## NbSiC2 (P3m1), uniaxially strained by +0.75% along [1-100]
DFT (PBE) results
computed band gap: 0.0 eV

## Hf2PbBaO6 (Cm)
DFT (r2SCAN) results
computed band gap: 4.2 eV

## AuCoAs2S2 (P21), under biaxial strain of +1.5% in the (010) plane
optB88-vdW results
computed band gap: 0.0 eV

## ZrHf2S6 (R-3), under biaxial strain of +0.75% in the (0001) plane
PBE0@PBE results
computed band gap: 2.4 eV

## zinc germanium dinitride (ZnGeN2) (P3m1), uniaxially strained by +0.8% along [11-20]
DFT (LDA) results
remark: doubtful: so small a gap may close between the k-points
computed band gap: 0.1 eV
experiment: unstrained ZnGeN2 (beta-NaFeO2-type orthorhombic, Pna21): band gap = 3.4 eV (powder, UV-vis diffuse reflectance)

## ordered WS1.25Se0.75 (Pm), ordered Pm structure with 25% unlike-atom pairs
r2SCAN0 results
computed band gap: 2.1 eV

## ordered SrHf0.5Zr0.5O3 (Fm-3m), pressure: 10 GPa
r2SCANh results
computed band gap: 5.1 eV

## As2SiMoO8 (Pm)
HSE06@PBE results
computed band gap: 3.1 eV

## ordered CuGa0.5Al0.5O2 (P2/m)
GW (G0W0 from PBE) results
computed band gap: 2.4 eV
experiment: CuGa0.5Al0.5O2 (alloy, R-3m): band gap = 2.84 eV (optical absorption)

## ZrSiC2 (P63mc)
DFT (r2SCAN) results
computed band gap: 1.1 eV

## Ag2NaPS4 (I-42m), -3.6% axial strain along [001] at fixed cross-section
DFT (PBEsol) results
computed band gap: 1.7 eV

## HfGeTi2O8 (P2)
GLLB-SC results
computed band gap: 5.0 eV

## 15R-zinc(II) sulfide (R3m)
WC results
computed band gap: 2.4 eV
experiment: ZnS (phase not stated): band gap = 3.7 eV (298 K)

## Sn2SSe (Imma)
hybrid DFT (HSE06) results
remark: doubtful: the step to a band edge, which was taken from another method's bands, may not hold here
computed band gap: 0.0 eV

## ordered Ge0.25Si0.75O2 (Immm), pressure: 6 GPa
DFT (PBEsol) results
computed band gap: 4.1 eV

## In3PSb2 (P3m1)
HSEsol results
computed band gap: 0.0 eV